According to r2SCAN+rVV10, 2H-NbS2 (+2.4% equibiaxial strain in (0001)) has a volume of 20.2 Å^3/atom.
According to PBEsol, 3R-AgAlO2 (at p = 3 GPa) has a volume of 10.8 Å^3/atom. Experimentally, AgAlO2 (P63/mmc) at ambient pressure has a volume of 11.09 Å³/atom (diffraction).
According to LDA, Zr2InAs [No. 160] has a volume of 21.4 Å^3/atom.
At the PBEsol level, In4Al3As2P5 [No. 160] shows a volume of 23.9 Å^3/atom.
According to optB88-vdW, Mg2Sc6N [Fm-3m] has a volume of 20.9 Å^3/atom.
According to r2SCAN, Ta5Si [No. 166] has a volume of 17.7 Å^3/atom.
At the SevenNet-l3i5 (machine-learned potential) level, Sr4YSc7O16 [No. 6] shows a volume of 13.1 Å^3/atom.
According to HSEsol, Hf3ZrCN3 [No. 47] has a volume of 11.6 Å^3/atom.